HfTeF2 [No. 160]
functional: GGA-PBEsol
bulk modulus B: 113 GPa

HfS2 [C2/m]
functional: AM05
calculated Eg: 1.05 eV
experiment: HfS2 (1T layered, P-3m1): band gap 2.0 eV

Ge3Sn3C2 [No. 8]
functional: PET-OMat-S (machine-learned potential)
Debye temperature ΘD from the average sound velocity: 293.8 K

HfZr2SiO8 [P-42m]
functional: r²SCAN
crystallographic density Dx: 6.792 g/cc
mean nearest-neighbour distance: 1.897 Å
lattice constant a: 5.021 Å
unit-cell edge length c: 5.014 Å
average Si-site bond length (4 nearest neighbors): 1.671 Å

RhAl3 intermetallic [No. 129]
functional: HSE
calculated Eg: 0.00 eV

strontium lead telluride (Sr4PbTe5) [No. 87]
functional: r²SCAN
calculated Eg: 2.16 eV

actinium yttrium thallium telluride (Ac2YTl3Te6) [No. 12]
functional: rVV10
electron effective mass m*: 0.58 mₑ

Ag3BiS2Te2 [C2]
functional: mBEEF
DOS near EF (about ±0.2 eV): 0.467 states/eV per atom

HfTi2Cu3 [P-3m1], on the lattice of HfTi2Zn3
functional: AM05
calculated Eg: 0.00 eV

CdS [R3m]
functional: PET-OMat-S+D3(BJ) (machine-learned potential)
volume per atom: 25.2 Å³/atom
experiment: CdS (F-43m): volume 24.81 Å³/atom (diffraction)

Mg4IrAgSn2 [P-6m2]
functional: LAK
DOS near EF (about ±0.2 eV): 0.208 states/eV per atom

cesium cobalt phosphide (CsCo2P2) [No. 139], +1.6% uniaxial strain along [001]
functional: HSE
DOS near EF (about ±0.2 eV): 0.189 states/eV per atom
total energy per atom referenced to zero strain: 1.220 meV per atom
uniaxial tensile stress (negative in compression): 1.256 GPa

Bi4Se3O4 [Amm2], -2.4% biaxial strain in the (010) plane
functional: HLE16
calculated Eg: 1.18 eV

NiAu2CuSn2 [Immm], +1.5% uniaxial strain along [001]
functional: vdW-DF2
volume per atom: 21.2 Å³/atom

MgAg2GeS4 [No. 121]
functional: PET-OMAD-S (machine-learned potential)
remark: without LO-TO splitting
ω_max(Γ): 361 cm-1

Nb4B2SnSb [No. 187], on the lattice of Nb4B2SnAs
functional: r²SCAN
DOS near EF (about ±0.2 eV): 0.297 states/eV per atom